Q: What does PBE+D3(BJ) give for In$_{3}$Mg (No. 139)?
A: The ΔE$_{f}$ is -0.1 eV/atom.

Q: What does DFT (PBEsol) give for In$_{3}$ScY$_{2}$N$_{6}$ (No. 5) ([001] axis strained uniaxially by +1.6%)?
A: The conduction-band effective mass is 0.17 m₀.

Q: What does DFT (PBEsol) give for BaLiP (No. 189)?
A: The bulk modulus B is 40 GPa.

Task: estimate the Buckingham (force field) result for anatase TiO2 (I41/amd) (+3% biaxial strain in the (100) plane).
Answer: atomic volume 12 Å³ per atom
Experimentally, unstrained TiO2 (I41/amd) has a volume of 11.17 Å³/atom (diffraction).

Q: What does DFT (PBEsol) give for Cu$_{5}$Au$_{3}$Sb$_{8}$ (No. 164) (ε$_{biax}$ = -2% in the (0001) plane)?
A: The DOS within ~0.4 eV of E$_{F}$ is 0.425 states/eV per atom, the strain-induced change in total energy is 7.439 meV/atom and the ⟨σ$_{∥}$⟩ (tension positive) is -2.929 GPa.

Q: What does PBE+D3(BJ) give for CdI2-type PtSe$_{2}$ (ε$_{biax}$ = +1.5% in the (0001) plane)?
A: The atomic volume is 20 Å³ per atom.
In the lab, unstrained PtSe2 (P-3m1) shows a volume of 20.18 Å³/atom (diffraction).

Task: estimate the DFT-LDA result for a freestanding sheet of TiBr$_{3}$ (in-plane ε$_{xx}$ = ε$_{yy}$ = -0.75%).
Answer: largest local magnetic moment (spin contribution) 0.828 Bohr magnetons, strain-induced change in total energy 0.804 meV/atom and avg. in-plane σ$_{2D}$ (tension > 0) -0.376 N/m

Task: estimate the DFT (r2SCAN) result for Pb$_{2}$ScSbO$_{6}$ (No. 123) (ε$_{biax}$ = +1.2% in the (100) plane).
Answer: c 4.121 Å, calculated density 8.280 g/cc, average nearest-neighbor distance ⟨d$_{NN}$⟩ 2.160 Å, smallest first-neighbour distance of scandium 2.061 Å, longest Sc bond length in the first coordination shell 2.111 Å and ε$_{zz}$ (z normal to the (100) plane) -0.883 %

Task: estimate the DFT (PBE) result for KAsO$_{3}$ (No. 227).
Answer: atomic volume 13 Å³ per atom
Measurements on KAsO3 (P21/c) find a volume of 17.39 Å³/atom (300 K, diffraction).

Task: estimate the PBE+D3(BJ) result for Mg$_{2}$AsI (No. 160).
Answer: atomic volume 31 Å³ per atom

Task: estimate the DFT (PBEsol) result for GaBeCo$_{2}$ (No. 225) (in the Co$_{2}$MnGa lattice).
Answer: magnetic moment 0.0 Bohr magnetons per atom

Task: estimate the PBEsol+D3(BJ)-ATM result for zinc-blende HgSe (ε$_{biax}$ = +2.4% in the (111) plane).
Answer: atomic volume 29 Å³ per atom
When unstrained HgSe (F-43m) is measured, the volume is 28.07 Å³/atom (diffraction).

Q: What does DFT (r2SCAN) give for Y$_{4}$AsO$_{4}$Cl (No. 10) ([010] axis strained uniaxially by -1%) (remark: doubtful)?
A: The harmonic mean of the directional hole effective masses is 0.682 m₀.

Q: What does DFT-LDA give for Ga1 Na1 Te2 (I4/mcm)?
A: The bulk modulus B is 29 GPa.

Task: estimate the PBE+D3 result for a sheet of TeI (+0.75% biaxial strain in its plane).
Answer: harmonic mean of the directional hole effective masses 1.117 m₀

Q: What does DFT (r2SCAN) give for β-HgCu$_{2}$I$_{4}$ (No. 121) (ε$_{biax}$ = +2.4% in the (100) plane)?
A: The harmonic mean of the directional hole effective masses is 0.528 m₀, the strain-induced change in total energy is 2.302 meV/atom and the ⟨σ$_{∥}$⟩ (tension positive) is 0.483 GPa.

Q: What does DFT (PBEsol) give for AlYSe$_{3}$ (No. 155) (ε$_{biax}$ = -2% in the (0001) plane)?
A: The atomic volume is 24 Å³ per atom.

Q: What does DFT-LDA give for SnTiSrBaO$_{6}$ (No. 47) (ε$_{biax}$ = +2.4% in the (100) plane)?
A: The longest Sr bond length in the first coordination shell is 2.890 Å and the ε$_{zz}$ (z normal to the (100) plane) is -1.392 %.

Q: What does DFT (PBE) give for Ga$_{2}$Al$_{2}$PAs$_{3}$ (No. 8) (remark: doubtful: it includes the strain energy of another functional's geometry)?
A: The ΔE$_{f}$ is -0.4 eV/atom.

Task: estimate the DFT (PBEsol) result for a freestanding sheet of BSb.
Answer: calculated band gap 0.3 eV

Task: estimate the DFT (PBE) result for Al2InN3 (P-3m1) (-2% biaxial strain in the (0001) plane).
Answer: calculated direct gap E$_{g}$,dir 2.759 eV

Task: estimate the DFT (r2SCAN) result for CrKGeO$_{4}$ (No. 198).
Answer: magnetic moment 0.4 Bohr magnetons per atom

Task: estimate the DFT (PBE) result for Pt$_{2}$Ir (No. 71) (ε$_{biax}$ = +2% in the (001) plane).
Answer: atomic volume 16 Å³ per atom

Q: What does PET-OMat-S (machine-learned potential) give for Ge$_{3}$Sn (No. 8)?
A: The ΔE$_{f}$ is 0.0 eV/atom.